Simulation summary

DFT (r2SCAN) gives La2Ir3Ni (R-3m) a volume of 18.3 Å³/atom. r²SCAN+D3(BJ) gives the point defect Ta_Ga in Ga2S2Te (I4_1md, no. 109) (substitution level 1/16) a net spin moment of the cell of 2 μB and a largest spin moment on one atom of 1.001 μB. DFT (r2SCAN) gives an ultrathin sheet of HfSnSSe3 an electron affinity of 5.47 eV. PBEsol+D3(BJ) gives Zn2SiO4-V (remark: doubtful: it includes the strain energy of another functional's geometry) a formation energy of -2.09 eV/atom. In the lab, Zn2SiO4 (willemite, R-3) shows a formation enthalpy of -379.8 kcal/mol (298 K). DFT (PBEsol) gives ordered Cd0.8Zn0.2O (R3m, no. 160) a shear modulus (Hill average) of 17.49 GPa, a Young's modulus (Hill average) of 49.79 GPa, an elastic constant C11 of 133.1 GPa, an elastic constant C12 of 87.39 GPa, an elastic constant C13 of 91.58 GPa and an elastic constant C33 of 178.1 GPa. r²SCAN+SOC gives a neutral Ti vacancy in TiW3 (Fm-3m) (32-atom cell, W-rich) a formation energy of 3.59 eV. hybrid DFT (HSE06) predicts that the point defect S_O (next to 1 Co) in Sr4TiCoO8 (Cmmm, no. 65) (substitution level 1/16) has a substitution energy of 2.31 eV. r²SCAN+D4 predicts that a neutral Br vacancy (site 1 of 2) in CsCuBr3 (I4/mmm) (30-atom cell) (remark: doubtful) has a net spin moment of the cell of 1.02 μB. DFT (PBEsol) gives the neutral point defect v_Ni in NiAg2Cu4 (I4mm, no. 107) (35-site supercell, all Δμ = 0 relative to the elemental phases) a formation energy of 0.84 eV. rMS-RPBEl gives the (110) YSc4 surface (I4/mmm, no. 139) (film thickness 7.0 Å) a calculated band gap of 0.00 eV. hybrid DFT (HSE06) gives the (001) AuCu2 surface (I4_1/amd, no. 141) (film thickness 5.7 Å) a calculated band gap of 0.00 eV. r²SCAN+rVV10 predicts that a vanadium-for-Mo substitution in Mo2ReSnS8 (Cm, no. 8) (substitution level 1/4) has a density of states within about 0.4 eV of the Fermi level of 0.194 states/eV per atom. DFT (r2SCAN) predicts that the (10-11) surface of Co2Pd3 (R-3m) (9.2 Å film) has a work function of 4.69 eV. PET-OMat-S (machine-learned potential) gives Ti5GaSb2 (I4/mcm) an elastic constant C44 of 45.70 GPa, a Poisson's ratio (Hill average) of 0.280, a longitudinal speed of sound in a polycrystal of 5.498 km/s, a transverse speed of sound in a polycrystal of 3.040 km/s and an elastic Debye temperature of 386.1 K. DFT (PBEsol) gives the point defect Bi_Sb in Y2Sb (I4/mmm, no. 139) (substitution level 1/10) a density of states within about 0.4 eV of the Fermi level of 1.037 states/eV per atom. DFT (PBEsol) predicts that Fe3Co3Pd (I4mm, no. 107) has a lattice constant a of 2.767 Å, a lattice constant c of 21.04 Å, a density of 9.293 g/cm³, a mean distance to the nearest neighbour of 2.415 Å and a mean distance from Pd to its 14 nearest neighbours of 2.737 Å. hybrid DFT (HSE06) predicts that the neutral point defect v_Ca (6-fold site) in Ca2RhGeSn (C2/m, no. 12) (30-atom supercell) has a density of states within about 0.4 eV of the Fermi level of 0.367 states/eV per atom. r²SCAN+rVV10 predicts that the point defect Cl_S in Cu2GaAlS2Se2 (C2, no. 5) (25% Cl substitution) has a net spin moment of the cell of 0.995 μB and a largest spin moment on one atom of 0.249 μB. hybrid DFT (HSE06) gives the neutral point defect Mg_i in Mg2YSnN (P4/mmm, no. 123) (30-site supercell, all Δμ = 0 relative to the elemental phases) (remark: doubtful: it includes the strain energy of another functional's geometry) a formation energy of 3.44 eV. hybrid DFT (HSE06) gives the (110) surface of GeO2 (C2/m) (11.3 Å film) a calculated smallest direct gap of 3.542 eV. Experiment gives bulk GeO2 (rutile, P42/mnm) a band gap of 4.68 eV (10 K, optical absorption). hybrid DFT (HSE06) gives the neutral point defect v_Ga (site 2 of 3) in InGa5As6 (P-4m2, no. 115) (24-atom supercell) a calculated widest gap near the Fermi level of 0.743 eV and a calculated gap between filled and empty levels of 0.000 eV. r²SCAN-L predicts that the point defect Pt_Li in ferroelectric LiTaO3 (R3c, no. 161) (substitution level 1/8) has a net spin moment of the cell of 1 μB and a largest spin moment on one atom of 0.710 μB. DFT-LDA predicts that the point defect Bi_Ba in cubic perovskite BaZrO3 (substitution level 1/8) (remark: doubtful) has a net spin moment of the cell of 0.001 μB and a largest spin moment on one atom of 0.000 μB. rVV10 predicts that a vanadium-for-Nb substitution in 2H-NbSe2 (P6_3/mmc, no. 194) (substitution level 1/8) has a lattice constant a of 3.500 Å, a lattice constant c of 12.97 Å, a mean distance from the doped site to its 6 nearest neighbours of 2.582 Å and a change in volume per atom of -0.405 %. HISS gives the (010) Ge6SiC surface (Cm, no. 8) (film thickness 5.6 Å) a calculated band gap of 0.00 eV. DFT (r2SCAN) predicts that C substituting for N (site 1 of 5) in Ga8N5P3 (P3m1) (1 in 15) has a substitution energy of 1.69 eV. HSE06+D3(BJ) predicts that 1T-SnSSe has a calculated widest gap near the Fermi level of 1.674 eV and a calculated gap between filled and empty levels of 1.674 eV. In the lab, SnSSe (alloy, P-3m1) shows a band gap of 1.59 eV (nanostructure, diffuse reflectance). DFT (PBEsol) predicts that Zr2RuGe2 (P4/mbm, no. 127) has a formation energy of -0.82 eV/atom. DFT (r2SCAN) predicts that a neutral S interstitial in Nb5S2 (P-1) (28-atom cell) has a density of states within about 0.4 eV of the Fermi level of 0.637 states/eV per atom. SOGGA11 predicts that the neutral point defect Ag_i in Sr2Ag4In3Al (P-4m2, no. 115) (30-atom supercell) has a density of states within about 0.4 eV of the Fermi level of 0.466 states/eV per atom. PBEsol+DMFT gives Ir substituting for Mo in MgMoN2 (P63/mmc) (1 in 8) a largest lasting moment of a d shell in the paramagnet of 0.077 μB and a largest instantaneous moment of a d shell of 1.675 μB. DFT-LDA gives the neutral point defect v_Te (site 1 of 2) in a sheet of CuAlTe2 (36-atom supercell) an electron affinity of 3.79 eV.